formula & space group & system & method & remark & result & lab value \\
\hline
GeO2, doped with 10^15 cm⁻³ Ga, grown at 1100 °C with anion share 1 and 10^0 bar of hydrogen, annealed at 1000 °C & - & - & our DFT code (r2SCAN) & hydrogen from H2 or its compound with the anion, whichever gives it the lower chemical potential; an upper limit & log10 of the compensating charge per cm³ 12 & - \\
(0 0 1) RuAc$_2$SiAs surface & No. 129 & - & r2SCAN meta-GGA & - & surface energy 0.46 J/m2 & - \\
Cl–Si(O)–Si–Br dimers at −0.45% strain & - & - & VASP (PBE, initial state) & - & Si 2p shift of the right atom 0.48 eV & - \\
HO-Si-S-Si(O)(O)-OCH$_3$ dimer structure at a strain of +0.5% & - & - & VASP (PBE, half hole) & - & O 1s shift -0.40 eV; Si 2p shift of the right atom 3.62 eV & - \\
H2N–Si–NH–Si–Br dimers at +0.5% strain & - & - & VASP (PBE, half hole) & - & N 1s shift -0.67 eV; Si 2p shift of the right atom 1.04 eV & - \\
CmNiSi$_3$ & No. 107 & - & r2SCAN meta-GGA & - & formation energy -0.59 eV/atom & - \\
(10$\bar{1}$3) AgBaSb surface & No. 194 & - & r2SCAN meta-GGA & perhaps lowered by a distortion & surface energy 0.67 J/m2 & - \\
CdTe–ZnTe alloy (10% ZnTe) doped with Li to 10^18.9 cm⁻³, grown at 1000 °C, anion share 1 and a hydrogen partial pressure of 10^0 bar, with a post-growth anneal at 600 °C & - & - & VASP (PBEsol) & - & log10 of the holes per cm³ 19.17; acceptor level 0.0493 eV; log10 of the compensating charge per cm³ 16.94; log10 of the solubility per cm³ 21.39; supersaturation -0.678 eV & - \\
NbS$_2$ (niobium(IV) sulfide) & No. 194 & - & GGA-PBE & - & magnetic moment 0.00 μB/atom & - \\
rock-salt lanthanum monoxide & - & - & r2SCAN+rVV10 & - & magnetic moment 0.00 μB/atom & - \\
BiI$_3$ (bismuth(III) iodide) & No. 162 & (0001) face & r2SCAN+rVV10 & - & electron affinity by the slab's functional 3.93 eV; ionisation energy by the slab's functional 6.38 eV & BiI3 (R-3): ionisation energy = 6 eV (film, ultraviolet photoelectron spectroscopy) \\
CeSbNSe$_2$ & No. 129 & - & r2SCAN+rVV10 & - & density 6.29 g/cm³; energy above competing phases 59 meV/atom; cohesive energy 4.58 eV/atom; states at Fermi level 0.01 per eV per atom & - \\